Calculated properties

Measurements on unstrained V2O5 (Pmmn) find a highest zone-centre phonon of 992 cm⁻¹ (Raman spectroscopy).
Q: What does r²SCAN+D3(BJ) give for α-V2O5 [Pmmn] (+3% biaxial strain in the (100) plane) (remark: without LO-TO splitting)?
A: The highest optical phonon frequency at Γ is 1052 cm^-1.

Task: estimate the HSE06 hybrid DFT result for TaAl2 [P6/mmm] (remark: without LO-TO splitting).
Answer: highest optical phonon frequency at Γ 375 cm^-1

Q: What does r2SCAN meta-GGA give for cubic lutetium ruthenium boride (LuRu3B) [Pm-3m] (remark: without LO-TO splitting)?
A: The highest optical phonon frequency at Γ is 560 cm^-1.

Task: estimate the PET-OMAD-S (machine-learned potential) result for Ge3SnC4 [Pm] (remark: without LO-TO splitting).
Answer: highest optical phonon frequency at Γ 1128 cm^-1